According to GFN1-xTB (tight binding), In2PAs (P-4m2) (+2.25% uniaxial strain along [001]) has a lowest q = 0 optical phonon frequency ν$_{opt}$ (minus sign if imaginary) of 35.51 cm^-1.
At the GGA-PBEsol level, Al2AsP (P3m1) (on the lattice of Ga2AsP) shows a m$_{h}$* (harmonic average over directions) of 0.352 mₑ.
At the rev-vdW-DF2 level, Na$_{2}$BaMgPNO$_{8}$ (P3, trigonal) shows an electron effective mass m* of 0.57 mₑ.
At the GGA-PBEsol level, MnFe4B2P (I4/mcm) shows a cell volume per atom of 9.3 Å^3/atom.
According to PBE+D3(BJ), Bi$_{3}$SbSeTe$_{5}$ (Pm, monoclinic) (ε_[100] = -2.4%, uniaxial) has a cell parameter a of 7.294 Å, a lattice constant b of 4.341 Å, a cell length c of 10.35 Å, a mass density of 7.612 g cm⁻³, an average distance from each atom to its closest neighbor of 3.002 Å and a shortest Te nearest-neighbour distance of 2.970 Å.
At the SevenNet-l3i5 (machine-learned potential) level, LiCo$_{2}$Tl (P6$_{3}$/mmc, hexagonal) shows an elastic constant C$_{11}$ of 73.79 GPa, an elastic constant C$_{12}$ of 86.68 GPa, an elastic constant C$_{13}$ of 92.13 GPa, an elastic constant C$_{33}$ of 259.1 GPa and an elastic constant C$_{44}$ of 14.46 GPa.
At the GGA-PBE level, TiSiO4 (P-6m2) (remark: doubtful) shows a m$_{h}$* (harmonic average over directions) of 1.637 mₑ.
According to GFN1-xTB (tight binding), ZrS$_{2}$ (P2$_{1}$/c, monoclinic) (+2.4% biaxial strain parallel to (001), zero out-of-plane strain) has a calculated band gap E$_{g}$ of 0.79 eV. Experiment gives unstrained ZrS2 (1T, P-3m1) a band gap of 1.68 eV.
At the PBE+U level, K$_{3}$Eu$_{2}$AuAs$_{2}$ (P6$_{3}$/mmc, hexagonal) shows a cell parameter a of 5.454 Å and a cell length c of 21.21 Å.
At the rVV10 level, ordered MoS$_{1.5}$Te$_{0.5}$ (P3m1, trigonal) (ε_[11$\bar{2}$0] = +0.5%, uniaxial) shows a mean transverse strain ε$_{trans}$ of -0.108 %.
According to HSE06 hybrid DFT, SrPbRu$_{2}$O$_{6}$ (Pmma, orthorhombic) (Pmma ordered phase, 67% dissimilar pairs) has a total magnetic moment per atom of 0.40 μ_B/atom.
At the GGA-PBEsol level, Hf2ZrGeO8 (Amm2) shows a cell volume per atom of 10.8 Å^3/atom.
According to revPBE, BaPdZnAs$_{2}$ (C2/m, monoclinic) ((001) in-plane biaxial strain of +0.8%) has an average DOS within approximately ±0.2 eV of the Fermi level of 0.460 states/eV per atom.
According to GGA-PBEsol, beta-Si$_{3}$N$_{4}$ (P63 before optimization) has a calculated direct band gap of 4.380 eV. Experiment gives Si3N4 (γ, spinel, Fd-3m) a band gap of 5.05 eV.
According to rev-vdW-DF2, HfPtSe$_{4}$ (P$\bar{3}$m1, trigonal) has an average DOS within approximately ±0.4 eV of the Fermi level of 0.161 states/eV per atom.
According to PBE+D3(BJ), W3MoS4Se4 (P3m1) (+1.2% uniaxial strain along [1-100]) has a mean transverse strain ε$_{trans}$ of -0.201 %.
According to WC, InSe (Pnnm) (remark: without LO-TO splitting) has a highest optical phonon frequency at Γ of 224 cm^-1. When InSe (gamma (layered), R3m) is measured, the highest zone-centre phonon is 227 cm⁻¹ (Raman).
According to GGA-PBEsol, Na$_{4}$BaS$_{2}$Br$_{2}$ (P4/mmm, tetragonal) has an enthalpy of formation of -1.41 eV per atom.
According to GGA-PBEsol, HfVO4 (Cmmm) (+3% biaxial strain in the (001) plane) has a total magnetic moment per atom of 0.17 μ_B/atom.
At the rev-vdW-DF2 level, Ti2NbN3 (Immm) (+1.5% biaxial strain in the (001) plane) shows an average DOS within approximately ±0.2 eV of the Fermi level of 0.437 states/eV per atom.
According to rev-vdW-DF2, TlCl (Cmcm, orthorhombic) has a bulk modulus B$_{0}$ of 20 GPa. In experiments on TlCl (cubic, Pm-3m), the bulk modulus is 23.6 GPa (single crystal, 293 K, from single-crystal elastic constants).
According to GLLB-SC, InAlO3 (P63/mmc) has a calculated band gap E$_{g}$ of 4.38 eV.
According to HSE06@PBE, Hg2TeO3 (Pma2) (at 1.5 GPa) has a calculated band gap E$_{g}$ of 2.62 eV.
At the GGA-PBE level, Ti3NiSi4 (Pmm2) (at 4 GPa) shows a cell parameter a of 3.619 Å, a lattice constant b of 6.800 Å, a cell length c of 4.512 Å, a mass density of 4.705 g cm⁻³, an average distance from each atom to its closest neighbor of 2.450 Å and a shortest Ti nearest-neighbour distance of 2.502 Å.